Compound  Space group  System  Functional  Remark  Top optical phonon [cm-1]  observed
L12 Al3Y  Pm-3m  -  PET-MAD-S 1.6 (machine-learned potential)  without LO-TO splitting  289  -
wurtzite CdSe  P63mc, #186  +2% biaxial strain in the (10-10) plane, other dimensions held  DFT (LDA)  without LO-TO splitting  178  -
hexagonal In2O3  P63/mmc, #194  at 6 GPa  DFT-HSE06  without LO-TO splitting  650  In2O3 (cubic bixbyite, Ia-3) at ambient pressure: highest zone-centre phonon = 636.2 cm⁻¹ (single crystal, 10 K, Raman spectroscopy)
cubic MnCoNiZn  F-43m, #216  -  PET-OMat-S (machine-learned potential)  without LO-TO splitting  260  -
orthorhombic Cu2GeSe3  Imm2, #44  -1% biaxial strain in the (001) plane  DFT-PBEsol  without LO-TO splitting  267  -
tetragonal CsMg2Cd2P3  P4mm, #99  -  DFT-PBEsol  without LO-TO splitting  349  -
tetragonal Cu2TlGaS4  I-4, #82  -  MACE-MPA-0 (machine-learned potential)  without LO-TO splitting  295  -
LaFClI  R3m  -1.5% biaxial strain in the (0001) plane  r²SCAN+D3(BJ)  without LO-TO splitting  331  -
KLi2PS4  I-42m  on the lattice of KLi2AsS4  DFT-r2SCAN  without LO-TO splitting  531  -
orthorhombic Y2Pt2In  Immm, #71  -  DFT-HSE06  without LO-TO splitting  183  -
rhombohedral Hg2Zn2SSe3  R3m, #160  -  DFT-r2SCAN  without LO-TO splitting  275  -
tetragonal Ta2Si  I4/mcm, #140  +1.5% biaxial strain in the (001) plane  DFT-PBEsol  without LO-TO splitting  449  -
Al4O4I3Br  Cm  on the lattice of Sc4O4I3Br  r²SCAN+D3(BJ)  without LO-TO splitting  740  -
B2 PdAl  -  +1.12% shear strain between [110] and [001]  MACE-MPA-0 (machine-learned potential)  without LO-TO splitting  218  -
Y2N  R-3m  -  DFT-r2SCAN  without LO-TO splitting  375  -
tetragonal Cs2Li2SSe  P4mm, #99  -  PET-OMat-S (machine-learned potential)  without LO-TO splitting  344  -